r²SCAN predicts that Cs2PbSb2 (Ibam) has an atomic volume of 50 Å³/atom.
r²SCAN gives CsCdCl2Br (#123) an atomic volume of 31 Å³/atom.
rigid-ion Morse (force field) gives Ba2ZnO3 (Pnma) an atomic volume of 17 Å³/atom. As measured, Ba2ZnO3 (C2/c) has a volume of 17.36 Å³/atom (diffraction).
GGA-PBEsol gives Co3Si (Pm-3m) (-0.75% biaxial strain in the (111) plane) an atomic volume of 10 Å³/atom.
MACE-MPA-0 (machine-learned potential) gives Cu4Bi (#87) an atomic volume of 15 Å³/atom.
MS0 gives ZrTiNi2Ge4 (#99) (20 GPa) an atomic volume of 13 Å³/atom.
MACE-MPA-0 (machine-learned potential) predicts that Cs2NaAsBrCl5 (#107) has an atomic volume of 31 Å³/atom.
PET-OMAD-S (machine-learned potential) predicts that Ga2Al3N5 (#160) has an atomic volume of 11 Å³/atom.
r²SCAN gives Cu2Al2SeSTe2 (#5) an atomic volume of 24 Å³/atom.
DFT-LDA predicts that Ga5As4Sb (#44) has an atomic volume of 23 Å³/atom.
MACE-MPA-0 (machine-learned potential) gives HfTiNbGe (#99) an atomic volume of 18 Å³/atom.
GGA-PBEsol predicts that MgCd7SSe7 (#156) (biaxially strained by -0.5% in the (0001) plane) has an atomic volume of 27 Å³/atom.
PET-OMAD-S (machine-learned potential) predicts that BeO2 (#205) (biaxially strained by +2% in the (001) plane) has an atomic volume of 7 Å³/atom.
r²SCAN gives 4H-Ag (#194) (biaxially strained by +1% in the (0001) plane) an atomic volume of 18 Å³/atom. Experiment gives unstrained Ag (P63/mmc) a volume of 18.04 Å³/atom (diffraction).
HSE predicts that RbAgBr2 (#166) has an atomic volume of 32 Å³/atom.
GGA-PBEsol predicts that LaSb2O4Br (#123) has an atomic volume of 17 Å³/atom.
MACE-MPA-0 (machine-learned potential) predicts that CdZn3O4 (#115) has an atomic volume of 13 Å³/atom.
PET-OMat-S (machine-learned potential) gives Al3N2P (#44) an atomic volume of 13 Å³/atom.
r²SCAN gives gamma-Mg2GeO4 (+3% uniaxial strain parallel to [001]) an atomic volume of 10 Å³/atom. Measurements on unstrained Mg2GeO4 (Fd-3m) find a volume of 10.01 Å³/atom (diffraction).
r²SCAN predicts that CaTi2O4-type MgAl2O4 (+0.75% uniaxial strain parallel to [100]) has an atomic volume of 9 Å³/atom. Measurements on unstrained MgAl2O4 (Fd-3m) find a volume of 9.42 Å³/atom (diffraction).
HSE gives NiAuBi2 (#164) an atomic volume of 22 Å³/atom.
r²SCAN gives Cd5HgSSe5 (#146) an atomic volume of 28 Å³/atom.
DFT-LDA predicts that Pt2B (P63/mmc) has an atomic volume of 12 Å³/atom.
LC-ωPBE predicts that Mg5SSe4 (#139) has an atomic volume of 19 Å³/atom.